When Ag3PS4 in Pmn21, No. 31 (-1% (100) biaxial strain) is calculated with PET-MAD-S 1.6 (machine-learned potential), the volume is 21.1 Å³ per atom. As measured, unstrained Ag3PS4 (Pmn21) has a volume of 21.32 Å³/atom (diffraction).
We ran GGA-PBEsol on Ta2O5 in C2/m, No. 12 (+1% (100) biaxial strain) and found that its volume is 18.2 Å³ per atom. When unstrained Ta2O5 (Pmmm) is measured, the volume is 12.73 Å³/atom (diffraction).
We ran MACE-MPA-0 (machine-learned potential) on Pb2MgSn3Se6 in C2/m and found that its volume is 27.9 Å³ per atom.
We ran HSE on GaHg2CuS4 in I-4, No. 82 and found that its volume is 22.2 Å³ per atom.
We ran HSE on ScMgNS in P4/mmm, No. 123 and found that its volume is 14.3 Å³ per atom.
We ran HSE on LaPdZnGa2 in F222 and found that its volume is 19.8 Å³ per atom.
We ran vdW-DF2 on TiTe2 in Fd-3m, No. 227 and found that its volume is 31.5 Å³ per atom. When TiTe2 (P-3m1) is measured, the volume is 26.76 Å³/atom (diffraction).
We ran HSE on SrC2 in C2/m, No. 12 and found that its volume is 19.3 Å³ per atom. Experiment gives SrC2 (I4/mmm) a volume of 19.09 Å³/atom (diffraction).
We ran PET-OMat-S (machine-learned potential) on Pt2FeCo in I-4m2, No. 119 (remark: not the ground state) and found that its volume is 13.8 Å³ per atom.
We ran GGA-PBEsol on AlMnIr2 in P4/mmm, No. 123 and found that its volume is 13.5 Å³ per atom.
When AuPt2Mg3 in P4/mmm, No. 123 (+0.75% (110) biaxial strain) is calculated with GGA-PBEsol, the volume is 16.1 Å³ per atom.
When BeLi2SiTe4 in I-4, No. 82 is calculated with HSE, the volume is 27.2 Å³ per atom.
We ran SevenNet-0 (machine-learned potential) on MgCa2Te3 in P-3m1, No. 164 and found that its volume is 30.7 Å³ per atom.
We ran HSE on GaAgSrGe2 in I-4m2, No. 119 and found that its volume is 21.9 Å³ per atom.
When VW3N4 in Pm, No. 6 is calculated with r²SCAN, the volume is 11.5 Å³ per atom.
We ran vdW-DF on CuAl7 in P4/mmm and found that its volume is 16.3 Å³ per atom.
When Ni5Mo in P-62m, No. 189 is calculated with DFT-LDA, the volume is 10.8 Å³ per atom.
When MgLiNaS2 in P3m1, No. 156 is calculated with r2SCAN+D3(BJ), the volume is 18.8 Å³ per atom.
When CdSiPBi in I212121, No. 24 is calculated with HSE, the volume is 26.6 Å³ per atom.
When MoN2 in P63/mmc, No. 194 (at 10 gigapascals) is calculated with PET-OMat-S+D3(BJ) (machine-learned potential), the volume is 9.1 Å³ per atom.
We ran rVV10 on C6N4 in P21/c, No. 14 (at 0.5 gigapascals) and found that its volume is 14.4 Å³ per atom.
When CaPS3 in R-3, No. 148 is calculated with r2SCAN+D3(BJ), the volume is 23.5 Å³ per atom.
We ran GGA-PBEsol on AgScOSe in P4/nmm, No. 129 and found that its volume is 16.1 Å³ per atom.
When Ga3Nb3Ti3ZrHf2 in Cmm2, No. 35 is calculated with PET-OMAD-S (machine-learned potential), the volume is 17.5 Å³ per atom.
When CrRh4 in I4/m (+0.5% uniaxial strain along [100]) is calculated with r²SCAN, the volume is 13.7 Å³ per atom.
When VMnInF6 in P312, No. 149 is calculated with GGA-PBEsol, the volume is 16.5 Å³ per atom.
We ran PBEsol+SOC on Sr2MgZn in P4/mmm and found that its volume is 31.4 Å³ per atom.
We ran DFT-LDA on PtPdH6 in R-3, No. 148 (-0.8% (10-10) biaxial strain) and found that its volume is 7.6 Å³ per atom.
When ZnTe in P6422, No. 181 (-2.4% strain applied along the [1-100] axis) is calculated with bond-order (force field) (remark: doubtful: it relaxed to a cell whose proportions differ from the given one's by over 8%), the volume is 24.4 Å³ per atom. As measured, unstrained ZnTe (F-43m) has a volume of 28.08 Å³/atom (diffraction).
We ran GGA-PBEsol on GaAlSe5 in I-4, No. 82 (at 1 gigapascals) and found that its volume is 22.9 Å³ per atom.
We ran rVV10 on BiSeBr in P63mc (+2.25% biaxial strain in the (0001) plane) and found that its volume is 32.9 Å³ per atom.
We ran SevenNet-0 (machine-learned potential) on D022 Ni3Mo and found that its volume is 11.9 Å³ per atom. In experiments on Ni3Mo (Pmmn), the volume is 11.90 Å³/atom (diffraction).